Q: What does GGA-PBE give for Zr3Ta3Ga4 (space group Amm2)?
A: The E_form is -0.35 eV atom⁻¹.

Q: What does PBE+D3(BJ) give for tetragonal As2GaIn2Sb (space group I-4m2, #119)?
A: The E_form is -0.12 eV atom⁻¹.

Q: What does GGA-PBEsol give for CaPbZr2O6 (space group Pmm2)?
A: The E_form is -2.93 eV atom⁻¹.

Task: estimate the PET-OMat-S (machine-learned potential) result for monoclinic B2N7Sc4Y (space group Cm, #8).
Answer: E_form -1.28 eV atom⁻¹

Task: estimate the r²SCAN result for hexagonal CuIn2O6Sn (space group P-6m2, #187) (remark: doubtful: it includes the strain energy of another functional's geometry).
Answer: E_form -1.44 eV atom⁻¹

Q: What does WC give for HgZn3S2Se2 (space group P3m1)?
A: The E_form is -0.58 eV atom⁻¹.

Task: estimate the GGA-PBEsol result for monoclinic Cd2MnTe4Zn (space group Cm, #8).
Answer: E_form -0.26 eV atom⁻¹

Q: What does PET-OMat-S (machine-learned potential) give for trigonal CdPb2S2Se (space group P3m1, #156)?
A: The E_form is -0.53 eV atom⁻¹.

Q: What does r²SCAN give for monoclinic Se2Sn3 (space group P21/m, #11) (remark: doubtful: it includes the strain energy of another functional's geometry)?
A: The E_form is -0.16 eV atom⁻¹.

Q: What does LDA give for hexagonal BInN2 (space group P-6m2, #187) (remark: doubtful: it includes the strain energy of another functional's geometry)?
A: The E_form is 0.83 eV atom⁻¹.

Q: What does rSCAN give for epsilon-dititanium nitride (remark: doubtful: it includes the strain energy of another functional's geometry)?
A: The E_form is -1.48 eV atom⁻¹.
Experiment gives it a formation enthalpy of -397.4 kJ/mol (handbook value quoted as experimental).

Q: What does r²SCAN give for cubic F6InKLi2 (space group Fm-3m, #225)?
A: The E_form is -2.59 eV atom⁻¹.